First-principles data

With MS2, we obtain for a FeMn(110) slab (Pm-3m) (5.9 Å slab) a net magnetization of 2.47 μB per atom.

Calculations on a V2HfTa2C5(010) slab (Imm2) (4.4 Å slab) with DFT (PBE) yield a specific surface energy of 1.56 J m-2.

With DFT (PBEsol), we obtain for the (100) surface of TiO2(B) (C2/m) (11.7 Å film) a CBM depth below vacuum of 4.73 eV. As measured, TiO2 (rutile, P42/mnm) has an electron affinity of 4 eV (single crystal, vacuum-reduced n-type, derived using Au work function 4.9 eV, Au Schottky barrier height).

With SCAN, we obtain for Sn on the Sb site (site 1 of 2) in GaAl4As3Sb2 (Cm) (1 of 6 replaced) (remark: doubtful) a net magnetic moment of the simulation cell (spin only) of 0.428 μB and a maximum spin magnetic moment on a single atom of 0.096 μB.

Calculations on a Ga2AlAs3(010) slab (Imm2) (6.0 Å slab) with HSE06@PBE yield a calculated lowest direct bandgap of 1.394 eV.

Calculations on a Ti(11-20) slab (P6/mmm) (6.8 Å slab) with DFT (PBEsol) yield a calculated VBM–CBM gap of 0.00 eV. As measured, bulk Ti (hexagonal) has a band gap of 0 eV (a metal, no gap).

Calculations on N on the O site (site 4 of 8) in HfZrTi2O8 (Pmm2) (1 of 16 replaced) with PBE0 yield a calculated E_LUMO − E_HOMO of 2.878 eV, a net magnetic moment of the simulation cell (spin only) of 1 μB and a maximum spin magnetic moment on a single atom of 0.636 μB.

Calculations on a CdZn3O4(11-20) slab (P3m1) (5.0 Å slab) with DFT (PBE) yield an IP of 5.91 eV.

Calculations on an YTaO4(100) slab (I-4m2) (6.0 Å slab) with revPBE yield a CBM depth below vacuum of 3.55 eV.

Calculations on an InAl2(10-10) slab (P-3m1) (13.3 Å slab) with PET-MAD-S 1.6 (machine-learned potential) yield a specific surface energy of 0.42 J m-2.

Calculations on BaSrO2 (R-3m) with DFT (PBEsol) yield a calculated width of the largest electronic gap close to EF of 2.399 eV and a calculated E_LUMO − E_HOMO of 2.399 eV.

With DFT (PBEsol), we obtain for NiAg2Cu2Al5 (Cm) an E_f of -0.23 eV atom⁻¹.

With GFN1-xTB (tight binding), we obtain for Cd on the Na site in NaMo3S3 (P63/m) (1 of 4 replaced) (remark: doubtful: it relaxed to a cell whose proportions differ from the given one's by over 8%) a calculated E_LUMO − E_HOMO of 0.000 eV.

With MACE-MPA-0 (machine-learned potential), we obtain for a Be3ZnSTeSe2(010) slab (Cm) (15.2 Å slab) a specific surface energy of 0.52 J m-2.

Calculations on a CuPt-ordered In2PAs(11-20) slab (8.4 Å slab) with revPBE (remark: doubtful: it includes the strain energy of another functional's geometry) yield a specific surface energy of 0.39 J m-2.

Calculations on La2SnS5 (Pbam) with PET-OMAD-S (machine-learned potential) (remark: doubtful: it relaxed to a cell whose proportions differ from the given one's by over 8%) yield a cell volume per atom of 22.4 Å³ per atom.

Calculations on a Sc4InGa(11-20) slab (P-6m2) (9.9 Å slab) with DFT (PBEsol) (remark: doubtful: it includes the strain energy of another functional's geometry) yield a specific surface energy of 1.38 J m-2.

Calculations on VRuCoNiSi8 (Cm) with AM05 (remark: doubtful: it includes the strain energy of another functional's geometry) yield an energy of mixing ΔE_mix (reference states: Ru2CoNiSi8 and V2CoNiSi8, both in space group C2/m) of 16.76 meV atom⁻¹.

With DFT (PBE), we obtain for a TaNbAl6(010) slab (C2/m) (7.7 Å slab) a mean NN distance of 2.707 Å, a film thickness measured between the outermost atomic centers of 5.837 Å and a shortest interatomic distance of 2.675 Å.

With DFT (PBEsol), we obtain for the (11-20) surface of MgCdS2 (R3m) (4.1 Å film) an IP of 6.40 eV.

With r2SCAN meta-GGA, we obtain for neutral antisite Sb on the Sc sublattice in LaScSb (I4/mmm) (supercell of 30 atoms) a density of states N(E) averaged over approximately EF ± 0.4 eV of 1.042 states/eV per atom.

Calculations on a SrCu2S2(101) slab (I4/mmm) (10.7 Å slab) with DFT (PBEsol) yield an IP of 4.48 eV.

Calculations on GaAs with PBEsol+D3 yield a GH of 41.92 GPa, a Hill-averaged Young's modulus of 105.8 GPa, a c11 of 112.2 GPa, a c12 of 55.26 GPa, a c44 of 54.32 GPa and a Voigt-Reuss-Hill Poisson ratio ν_VRH of 0.262. Measurements on it find a shear modulus of 46.6 GPa, a Young's modulus of 117 GPa, a C11 of 118.77 GPa (β-ZnS type, single crystal, 298 K), a C12 of 53.5 GPa (293 K), a C44 of 59.44 GPa (zincblende, single crystal, 298 K, adiabatic) and a Poisson's ratio of 0.24.

Calculations on the (001) surface of diamond-cubic Ge (Fd-3m) (7.2 Å film, hydrogen-capped) with HSEsol yield an IP of 5.38 eV.